HSE06 gives a (101)-oriented Nb5Se4 surface [I4/m] (12.9 Å film) a computed bandgap energy of 0.0 eV. Measurements on bulk Nb5Se4 (I4/m) find a band gap of 0 eV (a metal, no gap).
PBEsol predicts that Ga8N [I4/mmm] has a D(E) averaged from about 0.4 eV below to about 0.4 eV above E_F of 0.361 states/eV per atom.
PBEsol gives a (100)-oriented NiFe surface [P4/nmm] (6.1 Å film) a net magnetic moment μ of 1.7 μB/atom.
PBEsol gives the (101) surface of MgLa2N2 [I4/mmm] (10.8 Å film) a specific surface energy of 1.1 J m⁻².
PBEsol gives La2Sc2Ge2N [I4/mmm] a volume per atom of 21 Å^3/atom.
PBEsol gives Hg3Se2Te [Cc] (remark: without LO-TO splitting) a highest optical phonon frequency at Γ of 172 cm^-1.
HSE12s gives Y2CoS2Te2O14 [P-1] a computed maximum gap around the Fermi energy of 5.408 eV, a computed energy gap between occupied and unoccupied states of 5.408 eV and a maximum atom-resolved spin moment of 2.741 Bohr magnetons.
PBEsol gives a neutral B interstitial in Mg6ZnGa [C2/m] (32-atom cell, from the pure elements) a defect formation enthalpy ΔH_f of 1.0 eV.
SevenNet-l3i5 (machine-learned potential) predicts that chromium incorporated on the vanadium sublattice in V2MoSi [P4_2/mmc] (1 in 16) has a ΔE_sub of 0.0 eV.
mBEEF predicts that the (0001) surface of Nb3N2 [R-3c] (10.3 Å film) has an electron work function of 4.8 eV.
r2SCAN+D3(BJ)-ATM predicts that the neutral palladium vacancy in PdAg2F5 [P-1] (32-atom cell) has a net spin magnetic moment per cell of 0.000 Bohr magnetons and a maximum atom-resolved spin moment of 0.643 Bohr magnetons.
LDA predicts that Ta3CSe3 [R-3] has a D(E) averaged from about 0.4 eV below to about 0.4 eV above E_F of 0.413 states/eV per atom.
r2SCAN gives Sc7TaPt2Pd4Zn2 [Cm] (middle pair) a D(E) averaged from about 0.4 eV below to about 0.4 eV above E_F of 0.680 states/eV per atom.
SOGGA11 gives a neutral aluminum-on-cobalt antisite defect in CoGa4Al [I4/mcm] (24-atom cell, from the pure elements) (remark: doubtful: it includes the strain energy of another functional's geometry) a defect formation enthalpy ΔH_f of 2.4 eV.
PET-MAD-S 1.6 (machine-learned potential) gives HgZnS2 [Pmn21] a bulk modulus K of 63 GPa.
PET-MAD-S 1.6 (machine-learned potential) predicts that sulfur incorporated on the arsenic sublattice (site 2 of 2) in Y4SiAs2Se [I-4m2] (1 in 8) has a ΔE_sub of -1.3 eV.
r2SCAN predicts that Pb4O2SBr2 [C2/m] has a volume per atom of 26 Å^3/atom.
r2SCAN predicts that nickel incorporated on the silicon sublattice in barium silicide [P6/mmm] (1 in 24) has a D(E) averaged from about 0.4 eV below to about 0.4 eV above E_F of 0.443 states/eV per atom.
r2SCAN predicts that a neutral tin-on-gold antisite defect (site 3 of 3) in Pd7Au6Sn3 [P4/mmm] (32-atom cell, from the pure elements) has a defect formation enthalpy ΔH_f of 0.2 eV.
r2SCAN gives Ti substituting for Mo in scheelite-type SrMoO4 [I41/a] (1 in 4) an a-axis length of 5.419 Å, a lattice parameter c of 12.01 Å, an average of the 4 shortest interatomic distances from the doping site of 1.836 Å and a relative change in volume per atom of 0.503 %.
HSE06 gives Pt5Ag3 [Cmmm] a ΔH_f of 0.0 eV per atom.
HSE06 predicts that neutral hydrogen in an interstitial position in CsGaP [Immm] (30-atom cell) has a D(E) averaged from about 0.4 eV below to about 0.4 eV above E_F of 0.118 states/eV per atom.
HISS+SOC gives a (001)-oriented Sr2Pb surface [Pnma] (5.0 Å film) (remark: doubtful: the gap is so narrow that the bands may be crossed or inverted) a computed minimum direct energy gap of 0.124 eV.
r2SCAN gives Ca5SbP2 [I4/mcm] a D(E) averaged from about 0.4 eV below to about 0.4 eV above E_F of 0.272 states/eV per atom.
PBEsol predicts that WRu3 [I4/mmm] has a bulk modulus K of 338 GPa.
optPBE-vdW gives tungsten incorporated on the germanium sublattice in Ti4Co7Ge6 [Im-3m] (1 in 12) a D(E) averaged from about 0.4 eV below to about 0.4 eV above E_F of 0.669 states/eV per atom.
r2SCAN+D3(BJ)-ATM gives phosphorus incorporated on the oxygen sublattice (site 1 of 2) in hexagonal barium titanium oxide [P6_3/mmc] (1 in 18) a ΔE_sub of 7.2 eV.
PET-OMat-S (machine-learned potential) predicts that platinum incorporated on the titanium sublattice in MAX-phase Ti2GaC (1 in 16) has a ΔE_sub of 1.9 eV.
optB88-vdW gives a (010)-oriented GaAl2As3 surface [Pmn2_1] (12.1 Å film) a computed minimum direct energy gap of 1.377 eV.
r2SCAN+SOC predicts that magnesium incorporated on the silver sublattice in AISe [R-3m] (1 in 7) (remark: doubtful: it includes the strain energy of another functional's geometry) has a ΔE_sub of -2.3 eV.
r2SCAN predicts that molybdenum incorporated on the zirconium sublattice (8-fold site) in Mn5Si3-type Zr5Si3 [P6_3/mcm] (1 in 20) has an a-axis length of 7.960 Å, a lattice parameter c of 5.534 Å, an average of the 8 shortest interatomic distances from the doping site of 2.739 Å and a relative change in volume per atom of -1.556 %.
MS-PBEl predicts that NbRhAl2 [Cmmm] has a volume per atom of 15 Å^3/atom.